Computed values

r²SCAN run on cubic lanthanum nitride (space group No. 217) finished: heat of formation = -1.3 eV/atom; vs experimental value: LaN (NaCl type, Fm-3m): formation enthalpy -72 kcal/mol
PET-OMAD-S (machine-learned potential) run on tetragonal Na₂BaSrP₂ (space group No. 115) finished: heat of formation = -0.8 eV/atom
r²SCAN+rVV10 run on tetragonal NiPt₂Pd (space group No. 123) finished: heat of formation = -0.1 eV/atom
MACE-MPA-0 (machine-learned potential) run on monoclinic TiGe₃Te₈ (space group No. 3) finished: heat of formation = -0.1 eV/atom
r²SCAN run on LaScPt2Ga2 (space group P-3m1) finished: heat of formation = -1.2 eV/atom
optB88-vdW run on AlB2-type niobium diboride (remark: doubtful: it includes the strain energy of another functional's geometry) finished: heat of formation = -0.7 eV/atom; vs experimental value: formation enthalpy -219 kJ/mol (298 K, calorimetry)
MS-PBEl run on cubic Au₄In₇Sn (space group No. 215) finished: heat of formation = -0.3 eV/atom
BLYP run on orthorhombic LuRu₂RhB₂ (space group No. 65) finished: heat of formation = -0.5 eV/atom
PET-OMAD-S (machine-learned potential) run on monoclinic CsKLi₂ZrSe₄ (space group No. 3) finished: heat of formation = -1.3 eV/atom
HSE run on δ-Pd₂Al₃ finished: heat of formation = -0.9 eV/atom
GGA-PBEsol run on rhombohedral ordered CaS₀.₅Te₀.₅ (space group No. 160) finished: heat of formation = -1.6 eV/atom
PET-OMAD-S (machine-learned potential) run on tetragonal Rb₂MgGeTe₄ (space group No. 121) finished: heat of formation = -0.7 eV/atom